Calculated properties

ZnAl (space group Fd$\bar{3}$m) was studied in DFT-PBEsol (remark: without LO-TO splitting), where its highest zone-center phonon frequency equals 239 cm⁻¹.

In experiments on CaIrSi3 (I4mm), the Debye temperature is 314 K (noncentrosymmetric tetragonal, CeIrSi3 structure type, single crystal, calorimetric, specific heat). CaIrSi$_3$ (space group I4mm) was studied in PET-OMAD-S (machine-learned potential), where its elastic constant C44 equals 45.83 GPa, its Poisson's ratio (Hill average) equals 0.351, its longitudinal speed of sound in a polycrystal equals 5.047 km/s, its transverse speed of sound in a polycrystal equals 2.415 km/s and its elastic Debye temperature equals 313.9 K.

Experiment gives CaO (Fm-3m) at ambient pressure a volume of 13.92 Å³/atom (298 K, diffraction). Within DFT-r2SCAN, lime (CaO) (under 10 GPa pressure) is found to have a volume of 13 Å³ per atom.

Within GLLB-SC, CdH2O2 (space group P-3m1) (remark: doubtful) is found to have a hole mass (harmonic mean over directions) of 1.321 m_e.

Within DFT-PBEsol, tetragonal TaZrGe2 (space group P4/mmm, tetragonal) is found to have a density of states within about 0.2 eV of the Fermi level of 0.511 states/eV per atom, a mean Fermi velocity of 4.575 10⁵ m/s, a shear modulus (Hill average) of 60.28 GPa, a Young's modulus (Hill average) of 158.3 GPa, an elastic constant C11 of 218.5 GPa and an elastic constant C12 of 164.0 GPa.

When KBiS2 (R-3m) is measured, the band gap is 1.55 eV (powder, diffuse reflectance). β-potassium bismuth disulfide was studied in HSE06@PBE, where its calculated band gap equals 2.1 eV.

TiSiC2 (space group R3m) was studied in DFT-PBEsol, where its formation energy equals -0.1 eV per atom.

rock-salt calcium monosulfide (space group Fm$\bar{3}$m) (under 2 GPa pressure) was studied in DFT-PBE, where its mean electron effective mass equals 0.41 electron masses.

Within DFT-r2SCAN, NbWMoNi (space group F$\bar{4}$3m) is found to have a density of states within about 0.2 eV of the Fermi level of 1.134 states/eV per atom, a mean Fermi velocity of 2.788 10⁵ m/s, a shear modulus (Hill average) of 58.10 GPa, a Young's modulus (Hill average) of 161.3 GPa, an elastic constant C11 of 276.6 GPa and an elastic constant C12 of 223.3 GPa.

When Ca3SnN (Pm-3m) is measured, a = 4.946 Å (powder X-ray diffraction). Within DFT-PBEsol, Ca$_3$SnN (space group Pm$\bar{3}$m) is found to have a density of 3.700 g/cm³, a mean distance to the nearest neighbour of 2.622 Å, a lattice constant a of 4.842 Å and a mean distance from the Sn site to its 12 nearest neighbours of 3.424 Å.

Within PBE+D3(BJ), GaAlAs$_2$ (space group R$\bar{3}$m) is found to have a density of states within about 0.2 eV of the Fermi level of 0.494 states/eV per atom and a mean Fermi velocity of 7.349 10⁵ m/s.

Within DFT-r2SCAN, TiNbCu2 (space group Pmmm) is found to have a formation energy of 0.0 eV per atom.